formula  space group  functional  mean atomic volume [Å³/atom]  measured
Ba3O9W2  R-3m  HSE06 hybrid DFT  14.2  Ba3O9W2 (R-3c): volume = 14.77 Å³/atom (diffraction)